First-principles data

## Hf5In (P-62m)
PET-OMat-S (machine-learned potential) results
second-order elastic constant C44: 46.74 GPa
Hill-averaged Poisson ratio: 0.293
polycrystalline P-wave velocity: 3.720 km/s
S-wave velocity of the polycrystalline material: 2.014 km/s
Debye characteristic temperature from elastic data: 238.1 K

## ScInTe2 (P63/mmc)
HSE06 results
second-order elastic constant C44: 24.07 GPa
Hill-averaged Poisson ratio: 0.238
polycrystalline P-wave velocity: 3.370 km/s
S-wave velocity of the polycrystalline material: 1.976 km/s
Debye characteristic temperature from elastic data: 207.8 K

## GaGeSb2 (R-3m)
PET-OMat-S (machine-learned potential) results
second-order elastic constant C44: 30.71 GPa
Hill-averaged Poisson ratio: 0.377
polycrystalline P-wave velocity: 3.677 km/s
S-wave velocity of the polycrystalline material: 1.635 km/s
Debye characteristic temperature from elastic data: 188.8 K

## Nb4N2PAs (P-6m2)
MACE-MPA-0 (machine-learned potential) results
second-order elastic constant C44: 149.1 GPa
Hill-averaged Poisson ratio: 0.335
polycrystalline P-wave velocity: 7.244 km/s
S-wave velocity of the polycrystalline material: 3.610 km/s
Debye characteristic temperature from elastic data: 506.3 K

## ordered AlP0.25As0.5Sb0.25 (R3m)
PET-OMAD-S (machine-learned potential) results
second-order elastic constant C44: 30.29 GPa
Hill-averaged Poisson ratio: 0.282
Vickers hardness (empirical model): 5.024 GPa
polycrystalline P-wave velocity: 5.517 km/s
S-wave velocity of the polycrystalline material: 3.039 km/s
Debye characteristic temperature from elastic data: 351.3 K

## LiZrNO (P-6m2)
MACE-MPA-0 (machine-learned potential) results
second-order elastic constant C44: 100.6 GPa
Hill-averaged Poisson ratio: 0.324

## Ga7P2N4Sb (R3m)
MACE-MPA-0 (machine-learned potential) results
second-order elastic constant C44: 7.79 GPa
Hill-averaged Poisson ratio: 0.319
polycrystalline P-wave velocity: 3.753 km/s
S-wave velocity of the polycrystalline material: 1.935 km/s
Debye characteristic temperature from elastic data: 252.6 K

## alpha-cristobalite-like CO2 (P41212)
PBEsol results
second-order elastic constant C44: 194.1 GPa
highest phonon frequency at q = 0 for the cell used in the calculation: 1242 cm^-1
Hill-averaged Poisson ratio: 0.112
polycrystalline P-wave velocity: 9.900 km/s
S-wave velocity of the polycrystalline material: 6.543 km/s
Debye characteristic temperature from elastic data: 1086 K
expt.: CO2 (Pa-3): Poisson's ratio 0.26 (80 K), longitudinal speed of sound 2.9 km/s (80 K, sound velocity measurement by Yamashita and Kato), transverse speed of sound 1.65 km/s (80 K, sound velocity measurement by Yamashita and Kato); CO2 (solid, Pa-3): Debye temperature 140 K (calorimetric, from low-temperature heat capacity)

## Al5As4Sb (I-4m2)
PET-OMat-S+D3(BJ) (machine-learned potential) results
second-order elastic constant C44: 47.59 GPa
Hill-averaged Poisson ratio: 0.274
Vickers hardness (empirical model): 5.515 GPa
polycrystalline P-wave velocity: 5.515 km/s
S-wave velocity of the polycrystalline material: 3.078 km/s
Debye characteristic temperature from elastic data: 353.9 K

## BaHfP2O8 (P-3m1)
SevenNet-0+D3(BJ) (machine-learned potential) results
second-order elastic constant C44: 40.75 GPa
Hill-averaged Poisson ratio: 0.263
polycrystalline P-wave velocity: 5.163 km/s
S-wave velocity of the polycrystalline material: 2.928 km/s
Debye characteristic temperature from elastic data: 392.0 K

## CoIn2 (I4/mcm)
PBEsol results
second-order elastic constant C44: 44.12 GPa
orientationally averaged unscreened plasma frequency: 5.361 eV
ħω_p,ab: 5.897 eV
c-axis unscreened plasma energy: 4.084 eV
direction-averaged ρλ: 9.716 10⁻¹⁶ Ω m²
(ρλ)_ab: 7.923 10⁻¹⁶ Ω m²

## Hf2RhZn (Fm-3m)
PBEsol results
second-order elastic constant C44: 34.65 GPa
Hill-averaged Poisson ratio: 0.408
polycrystalline P-wave velocity: 3.951 km/s
S-wave velocity of the polycrystalline material: 1.559 km/s
Debye characteristic temperature from elastic data: 203.6 K

## Mo3IrRuAl3 (P3m1)
PET-OMAD-S (machine-learned potential) results
second-order elastic constant C44: 67.23 GPa
Hill-averaged Poisson ratio: 0.326
polycrystalline P-wave velocity: 5.876 km/s
S-wave velocity of the polycrystalline material: 2.989 km/s
Debye characteristic temperature from elastic data: 401.2 K

## SrCaAuSb (F-43m)
PBEsol results
second-order elastic constant C44: 19.51 GPa
Hill-averaged Poisson ratio: 0.276
polycrystalline P-wave velocity: 3.419 km/s
S-wave velocity of the polycrystalline material: 1.903 km/s
Debye characteristic temperature from elastic data: 209.6 K

## TiVMoCo (F-43m)
SG4 results
second-order elastic constant C44: 81.33 GPa
orientationally averaged unscreened plasma frequency: 3.216 eV
direction-averaged ρλ: 17.17 10⁻¹⁶ Ω m²
Hill-averaged Poisson ratio: 0.297
polycrystalline P-wave velocity: 6.611 km/s
S-wave velocity of the polycrystalline material: 3.551 km/s

## NaGeP (P63mc)
PET-OMAD-S (machine-learned potential) results
second-order elastic constant C44: 18.65 GPa
Hill-averaged Poisson ratio: 0.237
polycrystalline P-wave velocity: 4.840 km/s
S-wave velocity of the polycrystalline material: 2.842 km/s
Debye characteristic temperature from elastic data: 338.1 K